Computed values

## ZrN (P63/mmc), -1.6% biaxial strain in the (0001) plane
PET-OMAD-S (machine-learned potential) results
E(ε) − E(0): 9.665 meV/atom
average in-plane stress (tensile positive): -8.456 GPa

## In2GaAlN4 (P3m1)
SevenNet-l3i5 (machine-learned potential) results
V/N: 14 Å3/atom

## cubic perovskite strontium titanium trioxide, +4.5% biaxial strain in the (001) plane
r2SCAN+D3(BJ) results
remark: without LO-TO splitting
maximum zone-center phonon frequency (no LO-TO splitting): 536 cm-1
expt.: unstrained SrTiO3 (cubic perovskite, Pm-3m): highest zone-centre phonon 546 cm⁻¹ (earlier experimental reports)

## Li2MoF6 (P42/mnm), on the lattice of Li2CrF6
GGA-PBEsol results
remark: doubtful
density of states within about 0.4 eV of the Fermi energy: 0.406 states/eV per atom
spin polarisation in the vicinity of the Fermi level: 99.96 %

## YScAlN3 (Imm2)
GGA-PBEsol results
V/N: 11 Å3/atom

## SnGeO4 (P21/c), +0.5% biaxial strain in the (001) plane
GGA-PBEsol results
maximum first-shell Ge–neighbour separation r_max: 1.965 angstrom
strain along the (001) plane normal: -0.367 %

## wurtzite zinc monoxide (P63mc), +0.8% uniaxial strain along [1-100]
Tersoff (force field) results
V/N: 12 Å3/atom
expt.: unstrained ZnO (P63mc): volume 11.90 Å³/atom (293 K, diffraction)

## SnPtS4 (C2/m), -2% biaxial strain in the (100) plane
MACE-MPA-0+D3(BJ) (machine-learned potential) results
E(ε) − E(0): 8.975 meV/atom
average in-plane stress (tensile positive): -3.510 GPa

## Ni13Hg6Tl3 (P-3m1)
GGA-PBE results
V/N: 15 Å3/atom

## PtNi3Al4 (P4/mmm), -1.5% uniaxial strain along [110]
GGA-PBEsol results
mean lateral strain ε_lat: 0.563 %

## MgCd3Zn2O6 (P3m1)
SevenNet-0 (machine-learned potential) results
frequency of the lowest Γ-point optical mode (negative values denote imaginary frequencies): 31.88 cm-1

## wurtzite CuCl (P63mc), -1.5% biaxial strain in the (0001) plane
PET-OMat-S (machine-learned potential) results
E(ε) − E(0): 1.625 meV/atom
average in-plane stress (tensile positive): -0.875 GPa

## InAl2PAs2 (Imm2)
mBJ results
electron band mass: 0.14 mₑ

## HfO2 (P42/nmc), -0.75% biaxial strain in the (001) plane
GGA-PBE results
static dielectric constant: 97
expt.: unstrained HfO2 (phase not stated): static permittivity 25 (298 K)

## titanium orthosilicate (P2)
rigid-ion Morse (force field) results
V/N: 16 Å3/atom

## ordered Si0.375Ge0.625 (P-43m)
PET-OMat-S (machine-learned potential) results
frequency of the lowest Γ-point optical mode (negative values denote imaginary frequencies): 89.54 cm-1